DFT results

formula, symmetry, case, observed, functional, remark, EA [eV]
Sn2SSe3, "Pm, #6", "freestanding sheet, 2 layers thick", -, r2SCAN+rVV10, doubtful, 5.45
SnGe4STe4, R3m, "(11-20) surface, 4.2 Å film", -, r2SCAN, -, 3.88
SnPtSe4, C2/m, "sheet, 2 layers", -, PBE+D3(BJ), -, 4.77
GeSi2, C2/m, "(100) surface, 5.9 Å film, hydrogen-capped", -, PBE, -, 3.36
ZnCl2, "R-3m, #166", "freestanding sheet, 1-layer slab", -, rev-vdW-DF2, -, 3.52
wurtzite InN(10-10) surface, -, 12.3 Å thick, InN (P63mc): electron affinity = 5.8 eV, r2SCAN, -, 4.90
Ta2O5(010) surface, "Pmmn, #59", 6.5 Å thick, Ta2O5 (phase not stated): electron affinity = 3.3 eV, PBE, -, 3.66
AuRbI3(100) surface, "C2/m, #12", 11.7 Å thick, -, r2SCAN, -, 4.48
GeSi3, Imm2, "(010) surface, 12.8 Å film, hydrogen-capped", -, HSE06@PBE, -, 3.59
AlBAs2, -, "(11-20) film, about 9 Å thick ({110} on the underlying cubic axes), with Sb for the outermost As", -, PBE, -, 4.32
PtNa2O2(010) surface, "Immm, #71", 4.6 Å thick, -, PBE, -, 2.40
Ga2Al3As4Sb, R3m, "(11-20) surface, 4.1 Å film", -, PBE, -, 3.68
Si5C3Ge2(100) surface, "C2, #5", 11.4 Å thick, -, r2SCAN, -, 4.28
zinc-blende SnGe(110) surface, -, "hydrogen-terminated film, 8.8 Å thick", -, PBE, -, 3.99
Mg3SSe2(100) surface, "I-4m2, #119", 6.2 Å thick, -, r2SCAN, -, 2.91
GaTe, "R3m, #160", "freestanding sheet, 2 layers thick", -, LDA, doubtful, 4.30
Ga2TeSe, -, freestanding sheet, -, PBEsol, doubtful, 4.17
Zn5S4Te(100) surface, "I-4m2, #119", 5.9 Å thick, -, r2SCAN, -, 3.45
Bi4Sb2Te9, C2/m, "sheet, 1 layer", -, LDA, -, 4.69
Sn3S2Se4, "R3, #146", "freestanding sheet, 1-layer slab", -, LDA, doubtful, 5.56
ZnCdS2(11-20) surface, "R3m, #160", 7.9 Å thick, -, HSE06, -, 3.55
orthorhombic GeS, "Pnma, #62", "freestanding sheet, 2 layers thick", GeS (Pnma): electron affinity = 4.11 eV (photoemission ionisation energy minus band gap), HSE06@PBE, -, 3.21
β-Ga2O3, C2/m, "(110) surface, 6.0 Å film", Ga2O3 (C2/m): electron affinity = 4 eV, PBE0@PBE, "doubtful: the cells may differ in a second way, such as a distortion that only some of them made, so their differences needn't come from the stated change", 4.35
ZrHfO4(100) surface, "P21, #4", 15.3 Å thick, -, r2SCAN, -, 3.51
alpha-GeTe, R3m, "(11-20) surface, 8.3 Å film", "GeTe (R3m): electron affinity = 4.2 eV (2e+20 carriers per cm³, from Al-Al2O3-GeTe junction, tunnelling)", PBEsol, -, 4.10
ZnS, -, "(10-10) slab, ~13 Å thick", -, PBEsol, -, 4.00
rhombohedral Bi2Te3, "R-3m, #166", "freestanding sheet, 2 layers thick", Bi2Te3 (R-3m): electron affinity = 5.2 eV, HSE06, -, 4.38
monoclinic InSe, -, "freestanding sheet, 2 layers thick", "InSe (layered, R3m): electron affinity = 4.45 eV (few layers)", PBE+D3(BJ), -, 4.00
Sb2OS2, "C2/m, #12", "freestanding sheet, 1-layer slab", -, r2SCAN+D3(BJ), -, 3.33
wurtzite ZnO(10-10) surface, -, 14.2 Å thick, "electron affinity = 4.6 eV (single crystal, (10-10) face, sputtered and annealed, extrapolated to time zero after annealing, ARUPS)", HSE06@PBE, -, 4.91
YScInN3, I4mm, "(110) surface, 9.4 Å film", -, PBEsol, -, 2.89
CdSnSb2, R3m, "(11-20) surface, 9.4 Å film", -, PBEsol, -, 4.37